C₈H₂₀I₄N₂Pb in P2₁/c, no. 14 by r²SCAN+rVV10 shifted to the HSE06 gap -> refractive index at long wavelengths 1.98, electronic permittivity 3.93, refractive index at 589 nm 2.11, birefringence at long wavelengths 0.073, birefringence at 589 nm 0.136, onset of direct absorption at 1 per μm 2.71 eV
K₈TiP₄ in Fd3̄m, no. 227 by r²SCAN+rVV10 shifted to the HSE06 gap -> refractive index at long wavelengths 2.35, electronic permittivity 5.53, refractive index at 589 nm 2.90, onset of direct absorption at 1 per μm 1.64 eV, calculated onset above band gap 0.38 eV, onset of direct absorption at 10 per μm 2.06 eV
TlCoZrS₃ in P2₁/m, no. 11 by r²SCAN shifted to the HSE06 gap -> refractive index at long wavelengths 3.01, electronic permittivity 9.05, refractive index at 589 nm 3.34, birefringence at long wavelengths 0.511, birefringence at 589 nm 0.490, onset of direct absorption at 1 per μm 1.19 eV
BaP2 in P21/c by r²SCAN+rVV10 shifted to the HSE06 gap -> refractive index at long wavelengths 3.06, electronic permittivity 9.35, refractive index at 589 nm 3.65, birefringence at long wavelengths 0.434, birefringence at 589 nm 0.476, onset of direct absorption at 1 per μm 1.51 eV
gamma-TeO₂ by r²SCAN shifted to the HSE06 gap -> refractive index at long wavelengths 2.11, electronic permittivity 4.47, refractive index at 589 nm 2.18, birefringence at long wavelengths 0.074, birefringence at 589 nm 0.086, Abbe number 22 [lab value: TeO2 (alpha, tetragonal paratellurite, P41212): electronic permittivity = 5.38 (single crystal, along c, 300 K, FT-IR reflectance); TeO2 (phase not stated): refractive index = 2.35 (visible); TeO2 (tellurite, Pbca): size of the birefringence = 0.35 (single crystal, at 671 nm)]
NaCaSb in P6̄2m, no. 189 by r²SCAN+rVV10 shifted to the HSE06 gap -> refractive index at long wavelengths 2.91, electronic permittivity 8.50, refractive index at 589 nm 3.79, birefringence at long wavelengths 0.009, birefringence at 589 nm 0.401, onset of direct absorption at 1 per μm 2.07 eV
ScSnO₂F in P4mm, no. 99 by r²SCAN shifted to the HSE06 gap -> refractive index at long wavelengths 2.09, electronic permittivity 4.35, refractive index at 589 nm 2.16, birefringence at long wavelengths 0.083, birefringence at 589 nm 0.071, Abbe number 19
Rb₃LiPa₂S₆ in C2/m, no. 12 by r²SCAN+rVV10 shifted to the HSE06 gap -> refractive index at long wavelengths 2.09, electronic permittivity 4.36, refractive index at 589 nm 2.21, birefringence at long wavelengths 0.088, birefringence at 589 nm 0.110, onset of direct absorption at 1 per μm 2.21 eV
LiPdPaTe₃ in P2₁/m, no. 11 by r²SCAN+rVV10 shifted to the HSE06 gap -> refractive index at long wavelengths 3.93, electronic permittivity 15.5, refractive index at 589 nm 3.88, birefringence at long wavelengths 0.341, birefringence at 589 nm 0.938, onset of direct absorption at 1 per μm 0.95 eV
CsSO₃Cl in P2₁/c, no. 14 by r²SCAN shifted to the HSE06 gap -> refractive index at long wavelengths 1.62, electronic permittivity 2.63, refractive index at 589 nm 1.64, birefringence at long wavelengths 0.071, birefringence at 589 nm 0.079, Abbe number 55
C₁₆H₁₆O₄S in P1̄, no. 2 by r²SCAN+rVV10 shifted to the HSE06 gap -> refractive index at long wavelengths 1.96, electronic permittivity 3.84, refractive index at 589 nm 2.15, birefringence at long wavelengths 0.731, birefringence at 589 nm 1.048, Abbe number 4.7
BaAg(SeO₃)₂ in C2/c, no. 15 by r²SCAN shifted to the HSE06 gap -> refractive index at long wavelengths 1.95, electronic permittivity 3.81, refractive index at 589 nm 2.31, birefringence at long wavelengths 0.444, birefringence at 589 nm 1.228, onset of direct absorption at 1 per μm 2.28 eV
SrCaMgSbAs in Cmc2₁, no. 36 by r²SCAN+rVV10 shifted to the HSE06 gap -> refractive index at long wavelengths 2.88, electronic permittivity 8.30, refractive index at 589 nm 3.47, birefringence at long wavelengths 0.024, birefringence at 589 nm 0.122, onset of direct absorption at 1 per μm 1.77 eV
CsTlPb₂Br₆ in R3, no. 146 by r²SCAN+rVV10 shifted to the HSE06 gap -> refractive index at long wavelengths 2.10, electronic permittivity 4.40, refractive index at 589 nm 2.23, birefringence at long wavelengths 0.042, birefringence at 589 nm 0.048, Abbe number 9.9
Sr₃Al₂N₄ in Pnna, no. 52 by r²SCAN shifted to the HSE06 gap -> refractive index at long wavelengths 2.19, electronic permittivity 4.81, refractive index at 589 nm 2.28, birefringence at long wavelengths 0.014, birefringence at 589 nm 0.018, Abbe number 17
ZrBr₂ in R3m, no. 160 by r²SCAN+rVV10 shifted to the HSE06 gap -> refractive index at long wavelengths 2.99, electronic permittivity 8.96, refractive index at 589 nm 4.43, birefringence at long wavelengths 0.942, birefringence at 589 nm 2.474, onset of direct absorption at 1 per μm 1.91 eV
CaTe₂ in Pa3̄, no. 205 by r²SCAN+rVV10 shifted to the HSE06 gap -> refractive index at long wavelengths 2.52, electronic permittivity 6.36, refractive index at 589 nm 2.81, onset of direct absorption at 1 per μm 2.64 eV, calculated onset above band gap 0.05 eV, onset of direct absorption at 10 per μm 2.78 eV
Rb₂KNaH₄ in Cmcm, no. 63 by r²SCAN shifted to the HSE06 gap -> refractive index at long wavelengths 1.59, electronic permittivity 2.52, refractive index at 589 nm 1.64, birefringence at long wavelengths 0.009, birefringence at 589 nm 0.008, Abbe number 16
Be₂GeCl₆ in C2/c, no. 15 by r²SCAN shifted to the HSE06 gap -> refractive index at long wavelengths 1.87, electronic permittivity 3.51, refractive index at 589 nm 1.92, birefringence at long wavelengths 0.053, birefringence at 589 nm 0.065, Abbe number 26
C₁₄H₁₃F₂N₃O₂S in P1̄, no. 2 by r²SCAN+rVV10 shifted to the HSE06 gap -> refractive index at long wavelengths 1.80, electronic permittivity 3.24, refractive index at 589 nm 1.89, birefringence at long wavelengths 0.319, birefringence at 589 nm 0.454, Abbe number 7.6
KNbO(P₂O₇) in P2₁/c, no. 14 by r²SCAN shifted to the HSE06 gap -> refractive index at long wavelengths 1.66, electronic permittivity 2.77, refractive index at 589 nm 1.69, birefringence at long wavelengths 0.052, birefringence at 589 nm 0.053, Abbe number 41
Ba₂NiRhO₆ in Fm3̄m, no. 225 by r²SCAN+U shifted to the HSE06 gap -> refractive index at long wavelengths 3.04, electronic permittivity 9.25, refractive index at 589 nm 3.15, onset of direct absorption at 1 per μm 1.33 eV, calculated onset above band gap 0.09 eV, onset of direct absorption at 10 per μm 1.67 eV
TlAgSO₄ in P6₃, no. 173 by r²SCAN shifted to the HSE06 gap -> refractive index at long wavelengths 1.77, electronic permittivity 3.15, refractive index at 589 nm 1.80, birefringence at long wavelengths 0.003, birefringence at 589 nm 0.004, Abbe number 40
Cs₂CePuSe₄ in P2/m, no. 10 by r²SCAN+rVV10 shifted to the HSE06 gap -> refractive index at long wavelengths 2.12, electronic permittivity 4.50, refractive index at 589 nm 2.21, birefringence at long wavelengths 0.114, birefringence at 589 nm 0.156, onset of direct absorption at 1 per μm 2.47 eV
Ra₂AgIO₆ in Fm3̄m, no. 225 by r²SCAN shifted to the HSE06 gap -> refractive index at long wavelengths 2.06, electronic permittivity 4.25, refractive index at 589 nm 2.16, onset of direct absorption at 1 per μm 2.38 eV, calculated onset above band gap 0.56 eV, onset of direct absorption at 10 per μm 3.70 eV
NaBeCrS₃ in Cmcm, no. 63 by r²SCAN shifted to the HSE06 gap -> refractive index at long wavelengths 2.48, electronic permittivity 6.13, refractive index at 589 nm 2.79, birefringence at long wavelengths 0.264, birefringence at 589 nm 0.558, onset of direct absorption at 1 per μm 2.42 eV
MgTiV(PO₄)₃ in Cc, no. 9 by r²SCAN+U shifted to the HSE06 gap -> refractive index at long wavelengths 1.78, electronic permittivity 3.18, refractive index at 589 nm 1.84, birefringence at long wavelengths 0.051, birefringence at 589 nm 0.086, onset of direct absorption at 1 per μm 2.71 eV
Ba2GaTiTe5 in Cmc21 by r²SCAN+rVV10 shifted to the HSE06 gap -> refractive index at long wavelengths 2.93, electronic permittivity 8.57, refractive index at 589 nm 3.26, birefringence at long wavelengths 0.164, birefringence at 589 nm 0.264, onset of direct absorption at 1 per μm 1.19 eV
In₂GaF₅ in P4/mmm, no. 123 by r²SCAN shifted to the HSE06 gap -> refractive index at long wavelengths 1.78, electronic permittivity 3.18, refractive index at 589 nm 1.85, birefringence at long wavelengths 0.028, birefringence at 589 nm 0.034, Abbe number 16
Sr₂ZnAsN in P2₁/m, no. 11 by r²SCAN shifted to the HSE06 gap -> refractive index at long wavelengths 2.74, electronic permittivity 7.49, refractive index at 589 nm 3.24, birefringence at long wavelengths 0.388, birefringence at 589 nm 0.694, onset of direct absorption at 1 per μm 1.80 eV
RbKSiSe₃ in C2/m, no. 12 by r²SCAN+rVV10 shifted to the HSE06 gap -> refractive index at long wavelengths 2.03, electronic permittivity 4.13, refractive index at 589 nm 2.11, birefringence at long wavelengths 0.110, birefringence at 589 nm 0.131, Abbe number 17
Sr₁₀Mg₅W₃Mo₂O₃₀ in I4/m, no. 87 by r²SCAN shifted to the HSE06 gap -> refractive index at long wavelengths 2.09, electronic permittivity 4.38, refractive index at 589 nm 2.16, birefringence at long wavelengths 0.006, birefringence at 589 nm 0.006, Abbe number 20